DFT results

* SnO$_2$ in P4$_2$/nmc, #137: DFT (PBEsol) V/N 11.4 Å³/atom [measured: SnO2 (P42/mnm): volume = 11.91 Å³/atom (diffraction)]
* BaSrGa6Al2 in P4mm, 1 + 1 superlattice: DFT (PBEsol) V/N 21.8 Å³/atom
* W3Ge in Pm-3n: r2SCAN meta-GGA E$_{form}$ 0.18 eV/atom
* NbVCr4 in Pmma, 2 + 2 superlattice: DFT (PBEsol) 589 nm reflectivity 67.19 %, n at 589 nm 4.743, imaginary refractive index (589 nm) 4.985, n at 193 nm 0.933, imaginary refractive index (193 nm) 2.714
* Rh$_2$MoTa in P4/mmm, #123, (4+4) SL: SevenNet-l3i5 (machine-learned potential) E$_{form}$ -0.29 eV/atom
* InGaSeS in P3m1, #156: SevenNet-0+D3(BJ) (machine-learned potential) E$_{form}$ -0.58 eV/atom
* AuCsTe in Cmcm, #63: PET-OMAD-S (machine-learned potential) E$_{form}$ -0.59 eV/atom
* VCoS$_3$ in P2$_1$/m, #11: MACE-MPA-0 (machine-learned potential) V/N 15.4 Å³/atom
* Ag$_2$CaSr$_3$Sb$_2$ in P$\bar{4}$m2, #115: r2SCAN meta-GGA (remark: doubtful: the gap is so narrow that the bands may be inverted) electron band mass 0.16 m_e
* Pt$_2$Pd$_2$SiGe in P3m1, #156, (1+1) SL: PET-OMat-S (machine-learned potential) Debye temperature from elastic constants 275.6 K
* Hg3ZnSe2Te2 in P3m1: r2SCAN meta-GGA E$_{form}$ -0.30 eV/atom
* Cs$_6$TeSe$_5$ in P31m, #157: N12-SX optical transition energy (median) 7.074 eV